First-principles data

TlZr2(PO4)3 (space group R-3c), at 300 K by r²SCAN → lattice part of the thermal conductivity along c 1.6 W m-1 K-1
AgRu2P4O14 (space group #2), at 300 K by r²SCAN → lattice thermal conductivity (κl) along [100] 2.3 W m-1 K-1, κL,b 1.7 W m-1 K-1
SnSbO4 (space group #65), at 600 K by r²SCAN → lattice thermal conductivity (κl) along [100] 3.4 W m-1 K-1, κL,b 3.4 W m-1 K-1, lattice part of the thermal conductivity along c 4.9 W m-1 K-1
Ce2(CN2)N2 (space group P-3m1), at 300 K by r²SCAN → lattice thermal conductivity (κl) along [100] 12 W m-1 K-1, κL,b 12 W m-1 K-1, lattice part of the thermal conductivity along c 4.9 W m-1 K-1
wurtzite InN (space group P63mc), at 300 K by r²SCAN → lattice thermal conductivity (kL) 120 W m-1 K-1, lattice thermal conductivity κ_pure of isotopically pure material 120 W m-1 K-1, lattice contribution to the thermal conductivity with 100 nm grains 37 W m-1 K-1, thermal diffusivity α (lattice only) 56 mm²/s, volumetric specific heat at constant volume 2.07 MJ/(m³ K), anharmonic phonon linewidth as a percentage of phonon frequency (weighted by heat capacity) 0.22; vs measured: thermal conductivity = 120 W/(m K) (295 K)
alpha-GaPO4, at 600 K by r²SCAN → lattice thermal conductivity (kL) 2.6 W m-1 K-1, lattice thermal conductivity κ_pure of isotopically pure material 2.6 W m-1 K-1, lattice contribution to the thermal conductivity with 100 nm grains 2.1 W m-1 K-1, thermal diffusivity α (lattice only) 0.95 mm²/s, anharmonic phonon linewidth as a percentage of phonon frequency (weighted by heat capacity) 3.7
LiNO3 (space group R-3c), at 300 K by r²SCAN → lattice thermal conductivity (kL) 3.0 W m-1 K-1, lattice thermal conductivity κ_pure of isotopically pure material 3.0 W m-1 K-1, lattice contribution to the thermal conductivity with 100 nm grains 2.8 W m-1 K-1, thermal diffusivity α (lattice only) 1.1 mm²/s, anharmonic phonon linewidth as a percentage of phonon frequency (weighted by heat capacity) 4.0; vs measured: thermal conductivity = 1.35 W/(m K)
CoSb3 (space group Im-3), at 300 K by r²SCAN → lattice thermal conductivity (kL) 12 W m-1 K-1, lattice contribution to the thermal conductivity with 100 nm grains 4.9 W m-1 K-1, thermal diffusivity α (lattice only) 7.4 mm²/s; vs measured: thermal conductivity = 5 W/(m K) (skutterudite, 300 K)
AlPO4 (space group #82), at 300 K by r²SCAN → lattice thermal conductivity (kL) 9.3 W m-1 K-1, lattice thermal conductivity κ_pure of isotopically pure material 9.3 W m-1 K-1, lattice contribution to the thermal conductivity with 100 nm grains 7.7 W m-1 K-1, thermal diffusivity α (lattice only) 5.8 mm²/s, anharmonic phonon linewidth as a percentage of phonon frequency (weighted by heat capacity) 2.2
Na3ScB2O6 (space group #14), at 300 K by r²SCAN → lattice thermal conductivity (kL) 1.8 W m-1 K-1, lattice thermal conductivity κ_pure of isotopically pure material 1.9 W m-1 K-1, lattice contribution to the thermal conductivity with 100 nm grains 1.7 W m-1 K-1, thermal diffusivity α (lattice only) 0.70 mm²/s, anharmonic phonon linewidth as a percentage of phonon frequency (weighted by heat capacity) 5.4